First-principles data

Q: What does PBEsol0 give for monoclinic As2BRb3 (space group No. 15) (pressure: 1.5 GPa)?
A: The volume is 31.2 Å³ per atom.
In experiments on As2BRb3 (C2/c) at ambient pressure, the volume is 34.62 Å³/atom (diffraction).

Task: estimate the LDA result for tetragonal SbTaTi (space group No. 129).
Answer: volume 18.0 Å³ per atom

Task: estimate the r²SCAN result for tetragonal scheelite lutetium orthoniobate.
Answer: volume 11.9 Å³ per atom

Q: What does r²SCAN give for tetragonal Hg2MgSnTe4 (space group No. 82)?
A: The volume is 37.7 Å³ per atom.

Task: estimate the SevenNet-0 (machine-learned potential) result for orthorhombic AlCuNi2 (space group No. 69).
Answer: volume 11.5 Å³ per atom

Task: estimate the PET-OMAD-S (machine-learned potential) result for HfSi2GeO8 (space group Cmmm).
Answer: volume 9.4 Å³ per atom

Q: What does PBEsol give for Sn2CN4 (space group Aea2) (+1.2% uniaxial strain along [001])?
A: The volume is 19.2 Å³ per atom.

Task: estimate the r²SCAN result for tetragonal ordered Mg0.5Hg0.5SiAs2 (space group No. 82).
Answer: volume 23.7 Å³ per atom

Q: What does PBEsol give for tetragonal Ge2NbTa2 (space group No. 127)?
A: The volume is 16.3 Å³ per atom.

Q: What does rVV10 give for tetragonal AsGeTe2Zr2 (space group No. 115)?
A: The volume is 23.0 Å³ per atom.

Q: What does LDA give for rhombohedral ordered Hg0.5Zn0.5S0.75Se0.25 (space group No. 160)?
A: The volume is 22.6 Å³ per atom.

Task: estimate the PBEsol result for rhombohedral Pd3Si2 (space group No. 166).
Answer: volume 14.0 Å³ per atom

Q: What does PBEsol give for rhombohedral AlZn (space group No. 166)?
A: The volume is 15.2 Å³ per atom.

Task: estimate the HSE06+D3 result for monoclinic Se2Te (space group No. 5) (-1% [010] uniaxial strain).
Answer: volume 30.3 Å³ per atom

Q: What does HSE06 give for rhombohedral CHfNNb (space group No. 160)?
A: The volume is 11.4 Å³ per atom.

Task: estimate the PBEsol result for cubic O8PbZr3 (space group No. 215).
Answer: volume 11.4 Å³ per atom